Calculated properties

Compound	Symmetry	Case	Theory	Remark	Result	expt.
α-cesium fluorosulfite	-	-3% biaxial strain parallel to (001), zero out-of-plane strain	PBE0@PBE	-	theoretical Eg 6.9 eV	-
ErZnPb	F-43m	-	PBEsol	not the ground state	V/N 24 Å^3/atom	-
Na2TiWO6	P4/mmm	-	r²SCAN	-	mass density 5.359 g cm⁻³; mean distance to the closest neighbouring atom 2.027 Å; lattice parameter along the a axis 3.856 Å; cell parameter along the c axis 7.786 Å; mean distance between the tungsten site and the 6 closest atoms 1.909 Å	-
BiRuO3	R3c	-	PET-OMat-S (machine-learned potential)	without LO-TO splitting	ω_max(Γ) 527 cm-1	-
Ga6PN5	P31m	ε_biax = +0.5% in the (0001) plane	HSE06@PBE	-	theoretical Eg 2.4 eV	-
TiNb2V3Co6	P63mc	-	PBE	-	V/N 13 Å^3/atom	-
FePtB	Cm	-	MACE-MPA-0 (machine-learned potential)	without LO-TO splitting	ω_max(Γ) 567 cm-1	-
A15 Nb3Pt	-	ε_biax = +2% in the (001) plane	LAK	-	mean density of states in a window of roughly ±0.2 eV centred on EF 1.179 states/eV per atom	-
hafnium diselenide	Pa-3	-	PBE+D3(BJ)	doubtful	E_VRH 87.09 GPa	-
BaCdC2O6	R-3m	-	MACE-MPA-0 (machine-learned potential)	-	bulk modulus B0 65 GPa	-
Sr2CaMoO6	Fm-3m	at 4.5 GPa	PBE0@PBE	-	theoretical lowest direct band-gap energy E_dir 4.667 eV	Sr2CaMoO6 (P21/c) at ambient pressure: optical gap = 2.7 eV (at room temperature, from the onset of optical absorption)
Pb2HfZrO6	P4/mmm	-	PBEsol	-	lowest zone-centre optic mode frequency (negative when imaginary) -127.6 cm-1; average high-frequency dielectric constant 6.867; orientationally averaged refractive index in the long-wavelength limit 2.620; optical birefringence (extraordinary minus ordinary) -0.001	-
Ni3Hg2Ga	P4/mmm	-	PBEsol	-	mean density of states in a window of roughly ±0.2 eV centred on EF 0.519 states/eV per atom	-
GeSb2Se4	I-4m2	-	rev-vdW-DF2	-	V/N 26 Å^3/atom	-
CdMn2Te3	P3m1	+1% uniaxial deformation along [0001]	PBE	-	total magnetic moment per atom 0.0 μ_B/atom	-
dicalcium germanide	Fm-3m	-	PBEsol	-	V/N 30 Å^3/atom	Ca2Ge (P63mc): volume = 31.39 Å³/atom (diffraction)
SiC	Pmma	-	GFN1-xTB (tight binding)	-	V/N 12 Å^3/atom	SiC (R3m): volume = 10.33 Å³/atom (diffraction)
GdIrRh2Ge2	Imma	-	PBE+U	-	maximum site-projected spin moment 6.910 μ_B	-
InGa5P6	Cm	+3% biaxial strain parallel to (001), zero out-of-plane strain	PET-OMat-S+D3(BJ) (machine-learned potential)	-	energy difference ΔE with respect to the unstrained lattice 20.00 meV atom⁻¹; average in-plane normal stress (+ tensile, − compressive) 4.736 GPa	-
Sr2HfSnO6	I4/m	-	PBE	-	electron band mass 0.39 m_e	-
Ag2CuSn	P3m1	P = 5 GPa	PBEsol	doubtful	mean density of states in a window of roughly ±0.2 eV centred on EF 0.301 states/eV per atom	-
Ru4Cu3Al3	C2/m	ε_biax = +3% in the (001) plane	r²SCAN	-	lattice strain perpendicular to the (001) planes -3.705 %	-
Co3Ni2Cu3Al8	Pmm2	P = 10 GPa	LDA	doubtful: the smearing may have much effect on the result	total magnetic moment per atom 0.0 μ_B/atom	-
ScGaAl2O6	R3	ε_biax = +3.6% in the (10-10) plane	LDA	-	electron band mass 0.43 m_e	-
tetragonal rutile tin dioxide	-	ε_biax = +0.75% in the (110) plane	PBEsol	-	electron band mass 0.17 m_e	unstrained SnO2 (rutile, P42/mnm): electron mass = 0.24 m_e
W2MoSi6	C2/m	-	PBEsol	without LO-TO splitting	ω_max(Γ) 445 cm-1	-
CuIn2SnO6	P-6m2	-	r²SCAN	-	total magnetic moment per atom 0.1 μ_B/atom	-
Y2ScAlO6	P-6m2	+1% biaxial strain parallel to (0001), zero out-of-plane strain	MACE-MPA-0 (machine-learned potential)	-	lowest zone-centre optic mode frequency (negative when imaginary) 99.69 cm-1	-
AgInBr2	P-3m1	+1.5% biaxial strain in the (0001) plane	optB88-vdW	-	energy difference ΔE with respect to the unstrained lattice 1.192 meV atom⁻¹; average in-plane normal stress (+ tensile, − compressive) 0.449 GPa	-
TiSiC2	P3m1	-2.4% uniaxial strain along [1-100]	MACE-MPA-0 (machine-learned potential)	-	energy difference ΔE with respect to the unstrained lattice 4.643 meV atom⁻¹; uniaxial stress (tension positive) -4.964 GPa	-
ZrTiSi2	Cmmm	-	r²SCAN	-	formation energy -0.5 eV atom⁻¹	-
T-lanthanum cuprate	I4/mmm	-	r²SCAN	-	mean density of states in a window of roughly ±0.2 eV centred on EF 0.152 states/eV per atom	-